Computed values

Formula, Space group, System, Method, Remark, Result, observed
WMoSe4, P-6m2, under -1.6% of biaxial strain in the (0001) plane, PBE, -, computed widest gap in the density of states around EF 0.812 eV; computed E_LUMO − E_HOMO 0.812 eV, "Mo0.5W0.5Se2 (monolayer, P63/mmc): optical gap = 1.57 eV (monolayer, 300 K, photoluminescence)"
SiGe, "P3m1, No. 156", -, MS2, -, computed widest gap in the density of states around EF 0.673 eV; computed E_LUMO − E_HOMO 0.673 eV, "Si0.5Ge0.5 (alloy, amorphous): optical gap = 1.43 eV (film, hydrogenated a-Si,Ge:H, about 50 at.% Ge, magnetron sputtered, Tauc plot)"
YScSi2O7, C2, "Fe substituting for Si, 1 in 6", PBE0, doubtful, computed widest gap in the density of states around EF 3.045 eV, -
GeSb2Se2Te2, -, two-dimensional crystal, HSEsol, -, computed widest gap in the density of states around EF 0.827 eV; computed E_LUMO − E_HOMO 0.827 eV, -